Simulation summary

tetragonal CoKO2 [P4/nmm], under biaxial strain of +2% in the (001) plane; DFT (PBEsol) (remark: not the ground state); largest spin moment on one atom: 2.659 μB; energy relative to the unstrained cell: 6.236 meV/atom; mean in-plane stress, positive in tension: 3.459 GPa
BeMn3Te4 [P3m1], on the lattice of BeCd3Te4; AM05; largest spin moment on one atom: 4.360 μB
CdI2-type VI2 [P-3m1], -1.5% uniaxial strain along [1-100]; DFT-LDA; largest spin moment on one atom: 2.666 μB; energy relative to the unstrained cell: 1.259 meV/atom; uniaxial stress, positive in tension: -0.894 GPa
trigonal FeNaO6Cl [P312]; r2SCAN meta-GGA; largest spin moment on one atom: 1.678 μB
rhombohedral Fe2CuIO6 [R3]; LDA+U; largest spin moment on one atom: 4.086 μB
cubic FeLaBa2O6 [Fm-3m]; SCAN (remark: not the ground state); largest spin moment on one atom: 2.581 μB
rhombohedral ErCsS2 [R-3m], under biaxial strain of +2.4% in the (0001) plane, other dimensions fixed; DFT (PBEsol); largest spin moment on one atom: 2.767 μB; energy relative to the unstrained cell: 9.177 meV/atom; mean in-plane stress, positive in tension: 2.113 GPa
monoclinic Fe2P2O7 [C2/m]; PBEsol+SOC; largest spin moment on one atom: 3.599 μB; largest orbital moment on one atom, in size: 0.034 μB
orthorhombic AlCrS3 [Cmc21], lattice fixed to that of CrAlSe3; r²SCAN+rVV10; largest spin moment on one atom: 3.002 μB
orthorhombic CdFe3 [Cmmm]; HSE06 hybrid DFT (remark: doubtful: a reported test of magnetic order or of stability may not show what is said of it); largest spin moment on one atom: 3.196 μB
LaMnSbO6 [P312]; DFT-LDA; largest spin moment on one atom: 2.866 μB
cubic MnTiBa2O6 [Fm-3m]; r2SCAN meta-GGA (remark: not the ground state); largest spin moment on one atom: 2.615 μB
rhombohedral ReCaF6 [R-3m], lattice fixed to that of SrReF6; r²SCAN+rVV10; largest spin moment on one atom: 2.583 μB
MoGaOCl4 [C2]; HSE06 hybrid DFT; largest spin moment on one atom: 0.509 μB
Ba2LaRuO6 [P-1], at 16 GPa; PBEsol+SOC (remark: not the ground state); largest spin moment on one atom: 1.869 μB; largest orbital moment on one atom, in size: 0.033 μB [experiment: Ba2LaRuO6 (P-1) at ambient pressure: ordered moment 1.96 μB (powder, for Ru, neutron diffraction)]
orthorhombic MnSr2O3 [Immm], +0.5% [010] uniaxial strain; HSE06 hybrid DFT (remark: doubtful: the k-mesh, or the interpolation on it, may be too coarse); largest spin moment on one atom: 3.467 μB
rhombohedral InGdO3 [R-3c]; LDA+U; largest spin moment on one atom: 6.866 μB
orthorhombic SnMn2S4 [Cmmm], shear strain of +2.25% between the [010] and [100] directions; rev-vdW-DF2+SOC; largest spin moment on one atom: 4.165 μB; largest orbital moment on one atom, in size: 0.007 μB
rhombohedral FeInB2O6 [R-3]; LDA+U (remark: not the ground state); largest spin moment on one atom: 4.304 μB
monoclinic MoBr3 [C2/m], lattice fixed to that of MoCl3; r2SCAN meta-GGA; largest spin moment on one atom: 1.746 μB
tetragonal Mn2Sr2OTe2F2 [I4/mmm]; vdW-DF2; largest spin moment on one atom: 4.129 μB
cubic SnMnF6 [Fm-3m]; r²SCAN+SOC (remark: not the ground state); largest spin moment on one atom: 4.631 μB; largest orbital moment on one atom, in size: 0.000 μB
tetragonal CoNbTi4 [P4/mmm], shear strain of +6.75% between the [001] and [100] directions; DFT (PBEsol) (remark: doubtful: two programs disagree under PBEsol); largest spin moment on one atom: 0.306 μB
hexagonal FeInO3, 3 GPa; r²SCAN+SOC (remark: not the ground state); largest spin moment on one atom: 4.130 μB; largest orbital moment on one atom, in size: 0.021 μB
tetragonal GaCu2AgO4 [I-42m]; LAK; largest spin moment on one atom: 0.684 μB
ilmenite-type TiNiO3, uniaxially strained by +4.5% along [1-100], zero transverse strain; DFT (PBEsol) (remark: not the ground state); largest spin moment on one atom: 1.522 μB; energy relative to the unstrained cell: 19.76 meV/atom; uniaxial stress, positive in tension: 13.86 GPa [experiment: unstrained TiNiO3 (R-3): ordered moment 2.25 μB (for Ni)]
rhombohedral Ni3PtO6 [R3], under biaxial strain of +2% in the (0001) plane; DFT (PBEsol); largest spin moment on one atom: 1.263 μB; energy relative to the unstrained cell: 7.482 meV/atom; mean in-plane stress, positive in tension: 6.285 GPa
trigonal Mn3MgSe3Te [P3m1]; v2-sregTM (remark: not the ground state); largest spin moment on one atom: 4.410 μB
trigonal InVSbF6 [P3], under biaxial strain of +1% in the (0001) plane; LDA+U; largest spin moment on one atom: 2.616 μB
orthorhombic MnCa2O3 [Immm]; DFT (PBEsol); largest spin moment on one atom: 4.248 μB
tetragonal MoCs2OCl5 [I4mm]; PBEsol+SOC; largest spin moment on one atom: 0.804 μB; largest orbital moment on one atom, in size: 0.034 μB
MgCuF4 [P21/c]; PBE0; largest spin moment on one atom: 0.847 μB